* Ga2AlAs2P (I-4m2): PBE (remark: doubtful) mean electronic dielectric constant ε∞ 11.60, long-wavelength refractive index n∞ averaged over polarisation directions 3.406
* SnMgSi2O7 (C2, #5): PBE (remark: without LO-TO splitting) highest phonon wavenumber at q = 0 (without LO–TO splitting) 1109 cm-1
* C5Si3 (P3m1, #156): RPBE (remark: doubtful: it includes the strain energy of another functional's geometry) E_form 0.47 eV atom⁻¹
* wurtzite GaP (P63mc): HSE06 calculated energy gap 2.02 eV; vs observed: GaP (P63mc): band gap = 2.19 eV (nanostructure, film, 10 K, photoluminescence excitation)